Ge2ZrF8 in C2/m (+0.5% uniaxial strain along [010]) was studied in r2SCAN+rVV10, where its lattice constant a equals 9.179 Å, its lattice constant b equals 7.285 Å, its lattice constant c equals 5.054 Å, its density equals 3.944 g/cm³, its mean distance to the nearest neighbour equals 1.962 Å and its shortest distance from Zr to its first shell of neighbours equals 2.017 Å.
Within HSE06, lithium aluminum oxide in P6_3/mmc (at 8 GPa) is found to have a lattice constant a of 2.812 Å, a lattice constant c of 10.76 Å, a density of 2.972 g/cm³, a mean distance to the nearest neighbour of 1.759 Å, a shortest distance from O to its first shell of neighbours of 1.713 Å and a longest distance from O to its first shell of neighbours of 1.895 Å. Experimentally, LiAlO2 (γ, P41212) at ambient pressure has a density of 2.605 g/cm³.
cadmium copper zinc oxide (CdCuZn2O4) in P2/m (at 12 GPa) was studied in r2SCAN, where its lattice constant a equals 5.258 Å, its lattice constant b equals 3.039 Å, its lattice constant c equals 5.270 Å, its density equals 7.666 g/cm³, its mean distance to the nearest neighbour equals 2.032 Å and its shortest distance from O to its first shell of neighbours equals 1.954 Å.
Ta2IrAl5 intermetallic in C2/m (+1.2% uniaxial strain along [010]) was studied in r2SCAN, where its lattice constant a equals 9.750 Å, its lattice constant b equals 5.679 Å, its lattice constant c equals 5.516 Å, its density equals 9.031 g/cm³, its mean distance to the nearest neighbour equals 2.758 Å and its shortest distance from Al to its first shell of neighbours equals 2.758 Å.
Mn2PtPdNi2 intermetallic in P4/mmm (at 4 GPa) was studied in PBEsol, where its lattice constant a equals 2.752 Å, its lattice constant c equals 10.03 Å, its density equals 11.56 g/cm³, its mean distance to the nearest neighbour equals 2.508 Å, its shortest distance from Pd to its first shell of neighbours equals 2.652 Å and its longest distance from Pd to its first shell of neighbours equals 2.752 Å.
gallium aluminum arsenide (Ga3Al2As5) in I-4m2 was studied in r2SCAN, where its lattice constant a equals 4.014 Å, its lattice constant c equals 28.30 Å, its density equals 4.645 g/cm³, its mean distance to the nearest neighbour equals 2.454 Å, its shortest distance from Ga to its first shell of neighbours equals 2.454 Å and its longest distance from Ga to its first shell of neighbours equals 2.459 Å.
NbRu4Co3 in Cmm2 (at 1.5 GPa) was studied in PBEsol, where its lattice constant a equals 5.294 Å, its lattice constant b equals 8.300 Å, its lattice constant c equals 4.575 Å, its density equals 11.14 g/cm³, its mean distance to the nearest neighbour equals 2.526 Å and its mean distance from the Nb site to its 12 nearest neighbours equals 2.634 Å.
HfRh5 intermetallic in Cmmm (+1.5% biaxial strain in the (100) plane) was studied in r2SCAN, where its lattice constant a equals 3.806 Å, its lattice constant b equals 11.92 Å, its lattice constant c equals 3.928 Å, its density equals 12.92 g/cm³, its mean distance to the nearest neighbour equals 2.710 Å and its shortest distance from Hf to its first shell of neighbours equals 2.735 Å.
Within PBEsol, sodium chromium oxide (Na3CrO4) in I-42m is found to have a lattice constant a of 5.797 Å, a lattice constant c of 6.503 Å, a density of 2.811 g/cm³ and a mean distance to the nearest neighbour of 1.964 Å.
Within r2SCAN+rVV10, boron phosphide in P6_3/mmc is found to have a lattice constant a of 3.199 Å, a density of 1.980 g/cm³, a mean distance to the nearest neighbour of 1.847 Å, a shortest distance from P to its first shell of neighbours of 1.847 Å and a longest distance from P to its first shell of neighbours of 1.847 Å. Measurements on BP (sphalerite, F-43m) find a density of 2.97 g/cm³ (theoretical (X-ray) density).
Al5SiS4 in I4/m (at 4 GPa) was studied in PBEsol, where its lattice constant a equals 7.993 Å, its lattice constant c equals 5.030 Å, its density equals 3.010 g/cm³, its mean distance to the nearest neighbour equals 2.487 Å, its shortest distance from Al to its first shell of neighbours equals 2.483 Å and its longest distance from Al to its first shell of neighbours equals 2.603 Å.
SNF in P-42_1c (at 3 GPa) was studied in r2SCAN+D3(BJ), where its lattice constant a equals 8.767 Å, its lattice constant c equals 3.927 Å, its density equals 2.864 g/cm³, its mean distance to the nearest neighbour equals 1.573 Å, its shortest distance from N to its first shell of neighbours equals 1.539 Å and its longest distance from N to its first shell of neighbours equals 1.641 Å. As measured, SNF (P-421c) at ambient pressure has a = 9.193, c = 4.299 Å (single crystal, X-ray diffraction). As measured, SNF (tetragonal, P-421c) at ambient pressure has a density of 2.326 g/cm³ (293 K).
lead tin selenide (Pb3SnSe4) in C2/m (at 2 GPa) was studied in HSE06, where its lattice constant a equals 14.21 Å, its lattice constant b equals 4.282 Å, its lattice constant c equals 7.423 Å, its density equals 7.885 g/cm³, its mean distance to the nearest neighbour equals 3.006 Å and its shortest distance from Pb to its first shell of neighbours equals 3.035 Å.
SrCuSF in P4/nmm (-3.6% uniaxial strain along [001]) was studied in HSE06, where its lattice constant a equals 4.003 Å, its lattice constant c equals 8.376 Å, its density equals 5.004 g/cm³, its mean distance to the nearest neighbour equals 2.437 Å, its shortest distance from Cu to its first shell of neighbours equals 2.419 Å and its longest distance from Cu to its first shell of neighbours equals 2.419 Å. Experiment gives unstrained SrCuSF (P4/nmm) a = 3.957, c = 8.66 Å (diffraction).
tungsten arsenide (WAs) in Cmcm (-3% biaxial strain in the (001) plane) was studied in r2SCAN, where its lattice constant a equals 3.167 Å, its lattice constant b equals 8.743 Å, its lattice constant c equals 13.43 Å, its density equals 13.87 g/cm³, its mean distance to the nearest neighbour equals 2.510 Å and its shortest distance from As to its first shell of neighbours equals 2.452 Å.
Within r2SCAN+D3(BJ), bismuth disulfide in C2/m (+1.6% uniaxial strain along [001]) is found to have a lattice constant a of 15.84 Å, a lattice constant b of 4.009 Å, a lattice constant c of 11.59 Å, a density of 6.232 g/cm³, a mean distance to the nearest neighbour of 2.430 Å and a shortest distance from Bi to its first shell of neighbours of 2.609 Å.
Within HSE06, Rb3SF in Pm-3m is found to have a lattice constant a of 5.338 Å, a density of 3.357 g/cm³ and a mean distance to the nearest neighbour of 2.890 Å.
Ruddlesden–Popper Sr3Ti2O7 (-3% biaxial strain in the (110) plane) was studied in r2SCAN, where its lattice constant a equals 3.889 Å, its lattice constant c equals 19.77 Å, its density equals 5.232 g/cm³, its mean distance to the nearest neighbour equals 2.071 Å, its shortest distance from Sr to its first shell of neighbours equals 2.385 Å and its longest distance from Sr to its first shell of neighbours equals 2.826 Å. Measurements on unstrained Sr3Ti2O7 (Ruddlesden-Popper, I4/mmm) find a = 3.9, c = 20.4 Å.
Within r2SCAN, Ga2AlB2N5 in R3m (at 9 GPa) is found to have a lattice constant a of 2.905 Å, a lattice constant c of 35.77 Å, a density of 4.917 g/cm³, a mean distance to the nearest neighbour of 1.680 Å, a shortest distance from N to its first shell of neighbours of 1.489 Å and a longest distance from N to its first shell of neighbours of 1.911 Å.
Ca2PtO4 in Cmmm (at 3 GPa) was studied in HSE06, where its lattice constant a equals 6.729 Å, its lattice constant b equals 9.149 Å, its lattice constant c equals 3.199 Å, its density equals 5.721 g/cm³, its mean distance to the nearest neighbour equals 2.124 Å and its shortest distance from Pt to its first shell of neighbours equals 2.043 Å.
cesium thulium sulfide (CsTmS2) in P6_3/mmc was studied in PBEsol, where its lattice constant a equals 4.020 Å, its lattice constant c equals 15.70 Å, its density equals 5.533 g/cm³ and its mean distance to the nearest neighbour equals 2.893 Å. Experimentally, it has a = 4.02 Å.
Within HSE06+D3, La4HF3Cl8 in Imm2 is found to have a lattice constant a of 4.125 Å, a lattice constant b of 26.19 Å, a lattice constant c of 7.169 Å, a density of 3.846 g/cm³, a mean distance to the nearest neighbour of 2.659 Å and a shortest distance from H to its first shell of neighbours of 2.329 Å.
Within PBEsol, Fe14AlSn intermetallic in Cmmm is found to have a lattice constant a of 5.817 Å, a lattice constant b of 7.989 Å, a lattice constant c of 7.970 Å, a density of 8.317 g/cm³, a mean distance to the nearest neighbour of 2.425 Å and a shortest distance from Al to its first shell of neighbours of 2.471 Å.
platinum tantalum niobium telluride (PtTaNbTe6) in Cm was studied in r2SCAN+rVV10, where its lattice constant a equals 13.73 Å, its lattice constant b equals 3.586 Å, its lattice constant c equals 11.27 Å, its density equals 8.315 g/cm³, its mean distance to the nearest neighbour equals 2.713 Å and its β of the conventional cell equals 117.3 °.